Sn2Cu2Pd (space group P-6m2, #187) was studied in DFT-LDA (remark: without LO-TO splitting), where its highest-frequency Γ mode without LO–TO splitting equals 247 cm-1.
AlNb2Sb3 (space group P-4m2, #115) was studied in GGA-PBEsol, where its E_form equals -0.3 eV per atom.
Within HSE, Cu2Au3 (space group Immm, #71) is found to have an atomic volume of 15 Å3/atom.
Within GGA-PBEsol, CuPdHfGe2 (space group I-4m2, #119) is found to have a frequency of the lowest Γ-point optical mode (negative values denote imaginary frequencies) of 88.49 cm-1.
Within PBEsol+DMFT, MnScAsO (space group P4/nmm, #129) ((001) plane strained biaxially by +1%) is found to have a calculated VBM–CBM gap of 0.0 eV.
Measurements on unstrained FeGe (hexagonal kagome (CoSn type), P6/mmm) find a band gap of 0 eV (metallic, no gap). hexagonal FeGe (space group P6/mmm) (-3.6% uniaxial strain along [1-100]) was studied in HSEsol, where its calculated VBM–CBM gap equals 0.0 eV.
Within HISS, Pt3SeS5 (space group R3, #146) is found to have a calculated VBM–CBM gap of 1.3 eV.
Ti2Nb (space group Fd-3m, #227) (in the unit cell of NbV2) was studied in r²SCAN+rVV10, where its near-Fermi-level density of states (DOS, window half-width ≈ 0.2 eV) equals 1.766 states/eV per atom.
Nb3Se2Te4 (space group P3m1, #156) was studied in r²SCAN+rVV10+SOC, where its atomic volume equals 26 Å3/atom.
As measured, LiKSe (P4/nmm) at ambient pressure has a volume of 24.62 Å³/atom (diffraction). LiKSe (space group P4/nmm, #129) (4.5 GPa) was studied in GGA-PBEsol, where its atomic volume equals 21 Å3/atom.
Within r²SCAN, Au4GeBi2S (space group I4/mmm) is found to have a frequency of the lowest Γ-point optical mode (negative values denote imaginary frequencies) of -204.6 cm-1.
Experimentally, unstrained ZrO2 (P42/nmc) has a thermal conductivity of 2.3 W/(m K) (TZP ceramic). Experimentally, unstrained ZrO2 (tetragonal, P42/nmc) has a thermal conductivity of 2.5 W/(m K) (ceramic, 293 K, Y2O3-stabilised (Y-TZP)). ZrO2 (space group P42/nmc, #137) ((100) plane strained biaxially by +1%) was studied in GGA-PBEsol, where its frequency of the lowest Γ-point optical mode (negative values denote imaginary frequencies) equals 75.72 cm-1, its Tr(κL)/3 at room temperature equals 4.630 W/(m·K), its κL (⊥ c, 300 K) equals 5.221 W/(m·K), its lattice thermal conductivity in the c direction at room temperature equals 3.449 W/(m·K) and its directionally averaged lattice thermal conductivity at room temperature without isotope scattering equals 4.643 W/(m·K).
InAl2PAs2 (space group I-4m2) was studied in DFT-LDA, where its elastic tensor component C13 equals 58.37 GPa, its elastic tensor component C33 equals 105.1 GPa, its elastic tensor component C44 equals 48.68 GPa, its ν_VRH equals 0.286, its Vickers hardness (empirical model) equals 5.682 GPa and its polycrystalline longitudinal sound velocity equals 5.462 km s⁻¹.
B5P3BiSb (space group R3m) was studied in PET-OMat-S (machine-learned potential), where its frequency of the lowest Γ-point optical mode (negative values denote imaginary frequencies) equals 65.38 cm-1.
Within WC, GaZn2AgBa (space group Imm2, #44) is found to have a near-Fermi-level density of states (DOS, window half-width ≈ 0.2 eV) of 0.511 states/eV per atom.
Within WC, ZnRhLaGe2 (space group I-4m2, #119) is found to have a calculated VBM–CBM gap of 0.0 eV.